| formula | symmetry | system | measured | theory | remark | result |
|---|---|---|---|---|---|---|
| L12 titanium trialuminide | - | - | - | PET-OMAD-S (machine-learned potential) | - | volume 15.4 Å³ per atom |
| cubic Zr₄N | Pm-3m | - | - | LAK | - | volume 19.9 Å³ per atom |
| trigonal HfBaAs₂O₈ | P-3 | - | - | SevenNet-0 (machine-learned potential) | - | volume 16.3 Å³ per atom |
| hexagonal ZnAg₅ | P-6m2 | - | - | LAK | - | computed band gap 0.00 eV |
| trigonal Y₃GeTe₂ | P-3m1 | - | - | r2SCAN meta-GGA | - | volume 28.3 Å³ per atom |
| HgY | Pm-3m | - | - | PET-OMAD-S (machine-learned potential) | without LO-TO splitting | highest zone-center phonon 100 cm⁻¹ |
| LaAuSe2 | Pnnm | - | - | DFT (PBEsol) | - | bulk modulus 44 GPa |
| tetragonal BiAg₃S₄ | I-42m | - | - | HSE06 hybrid DFT | doubtful | computed smallest direct gap 0.241 eV |
| MnP-type tungsten phosphide | Pnma | - | volume 14.39 Å³/atom (diffraction) | SCAN+rVV10 | - | volume 14.3 Å³ per atom |
| Pt4Si3Ge | Pm | - | - | r2SCAN meta-GGA | - | volume 15.4 Å³ per atom |
| CuPt-ordered Ga2PAs | R3m | - | - | TM | - | volume 21.2 Å³ per atom |
| cubic FeCa₄ | Pm-3m | - | - | PET-OMat-S (machine-learned potential) | without LO-TO splitting | highest zone-center phonon 221 cm⁻¹ |
| tetragonal Rh₃Ti₂Y | P4/mmm | - | - | DFT (PBEsol) | - | formation energy -0.76 eV per atom |
| Sc6HfZrCu4 | I4/mmm | - | - | DFT (PBEsol) | - | volume 18.5 Å³ per atom |
| delafossite AgInO2 | R-3m | - | - | r2SCAN meta-GGA | - | bulk modulus 127 GPa |
| tetragonal NiTiGe | P4/nmm | - | - | DFT-LDA | - | computed band gap 0.00 eV |
| monoclinic Ni₄PtCo | P2/m | - | - | HSE06 hybrid DFT | doubtful: it relaxed to a cell whose proportions differ from the given one's by over 8% | magnetic moment 0.98 μB per atom |
| CaHfGeO5 | C2/c | - | - | HSE06 hybrid DFT | - | formation energy -2.87 eV per atom |
| tetragonal AgAuTa | P4/nmm | - | - | HSE12 | - | computed band gap 0.00 eV |
| SnGe3C2 | P3m1 | - | - | r2SCAN meta-GGA | without LO-TO splitting | highest zone-center phonon 658 cm⁻¹ |
| orthorhombic K₂CsH₂F | Immm | - | - | DFT (PBEsol) | - | highest zone-centre vibration of the computed cell 800.0 cm⁻¹ |
| tetragonal iron disilicide | - | - | volume 12.88 Å³/atom (diffraction) | DFT-LDA | - | volume 12.0 Å³ per atom |
| RbBaSrO6Cl | R3m | - | - | rMS-RPBEl | - | electron effective mass 0.74 electron masses |
| K2CaGe2S4 | C2/m | - | - | DFT (PBEsol) | - | volume 24.1 Å³ per atom |
| trigonal SnNa₂STe₂ | P3m1 | at the lattice parameters of Ag₂SnSTe₂ | - | DFT-LDA | - | density of states within about 0.2 eV of the Fermi level 0.446 states/eV per atom |
| orthorhombic ordered MgSe₀.₆Te₀.₄ | Imm2 | - | - | revTPSS | doubtful: it includes the strain energy of another functional's geometry | formation energy -1.14 eV per atom |
| Y2In | P63/mmc | - | - | r²SCAN+SOC | - | density of states within about 0.2 eV of the Fermi level 1.286 states/eV per atom |
| cubic ScLiC | F-43m | - | - | PET-OMat-S (machine-learned potential) | - | shear modulus (Hill average) 62.16 GPa; Young's modulus (Hill average) 158.0 GPa; elastic constant C11 258.4 GPa; elastic constant C12 42.95 GPa; elastic constant C44 42.28 GPa; Poisson's ratio (Hill average) 0.271 |
| BaLiCuSi | R3m | - | - | HISS+SOC | - | density of states within about 0.2 eV of the Fermi level 0.245 states/eV per atom; mean Fermi velocity 5.567 10⁵ m/s |
| trigonal PbGe₈Si₃ | P3m1 | - | - | DFT (PBEsol) | - | lowest optical phonon at the zone centre (negative if imaginary) 30.66 cm⁻¹ |
| tetragonal ZnSc₂La | P4mm | - | - | DFT (PBEsol) | - | bulk modulus 52 GPa |
| orthorhombic AgCsO₂ | Pmmm | - | - | r²SCAN0 | - | computed band gap 3.09 eV |